First-principles data

MACE-MPA-0 (machine-learned potential) gives monoclinic Gd2BaSe3 (C2/m) (+1.6% biaxial strain in the (100) plane) a mean atomic volume of 28.9 Å^3/atom.
PET-MAD-S 1.6+D3(BJ) (machine-learned potential) gives monoclinic C22F14 (P21/c) (-3% biaxial strain in the (010) plane) a mean atomic volume of 10.9 Å^3/atom. Experiment gives unstrained C22F14 (P21/c) a volume of 11.07 Å³/atom (173 K, diffraction).
PET-MAD-S 1.6 (machine-learned potential) gives orthorhombic ordered YSc0.5Ga0.5N2 (Pmmm) a mean atomic volume of 12.8 Å^3/atom.
r²SCAN+SOC gives orthorhombic PtZrSi (Pnma) (+1.2% uniaxial strain along [100]) a mean atomic volume of 16.4 Å^3/atom. In the lab, unstrained PtZrSi (Pnma) shows a volume of 16.17 Å³/atom (295 K, diffraction).
LDA predicts that hexagonal GeC (P63/mmc) (-1.2% uniaxial strain along [0001]) has a mean atomic volume of 15.3 Å^3/atom.
LDA gives monoclinic BiLi5O5 (C2/m) a mean atomic volume of 10.5 Å^3/atom. When BiLi5O5 (Cm) is measured, the volume is 10.52 Å³/atom (diffraction).
r²SCAN gives monoclinic AlAgCu4 (C2/m) a mean atomic volume of 12.9 Å^3/atom.
MACE-MPA-0 (machine-learned potential) predicts that tetragonal InPtSi (P4/nmm) (-0.75% uniaxial strain along [110]) has a mean atomic volume of 19.1 Å^3/atom.
GGA-PBEsol gives orthorhombic HgCd2S2Se (Imm2) a mean atomic volume of 26.1 Å^3/atom.
BEEF-vdW predicts that trigonal Ni2Fe (P-3m1) has a mean atomic volume of 11.3 Å^3/atom.
GGA-PBEsol predicts that orthorhombic Co3Mn2Si (Cmmm) (+1.5% biaxial strain in the (001) plane) has a mean atomic volume of 11.1 Å^3/atom.
r²SCAN gives orthorhombic Cu3Pd2Co2 (Imm2) (+2% uniaxial strain along [100]) a mean atomic volume of 12.7 Å^3/atom.
r²SCAN+D3(BJ) gives C2H9N5S7 (P-1) a mean atomic volume of 13.3 Å^3/atom.
SevenNet-l3i5 (machine-learned potential) predicts that La4Pt2Pd2As3P (Cm) (Imm2 order) has a mean atomic volume of 22.4 Å^3/atom.
rev-vdW-DF2 gives orthorhombic CrSiO3 (Pmma) (remark: not the ground state) a mean atomic volume of 12.3 Å^3/atom.
HSE06 predicts that monoclinic ordered ZnHf0.5Zr0.5N2 (P2/m) has a mean atomic volume of 11.2 Å^3/atom.